| Formula | Symmetry | System | Method | Remark | Result | measured |
|---|---|---|---|---|---|---|
| PbNb₂O₆ (lead metaniobate) | R3 | ε_biax = -0.5% in the (0001) plane | PET-OMAD-S (machine-learned potential) | doubtful | volume 13.5 Å³ per atom | unstrained PbNb2O6 (R3m): volume = 13.62 Å³/atom (diffraction) |
| InGaAlN₃ | P2₁ | - | GGA-PBE | - | formation energy -0.70 eV per atom | - |
| CsH₂AsO₄ (cesium dihydrogen arsenate) | P2₁/m | - | MACE-MPA-0 (machine-learned potential) | without LO-TO splitting | highest zone-center phonon 2865 cm⁻¹ | - |
| Zr₂Ni | I4/mcm | - | LDA | doubtful: it includes the strain energy of another functional's geometry | formation energy -0.37 eV per atom | formation enthalpy = -93.5 kJ/mol (by direct synthesis calorimetry) |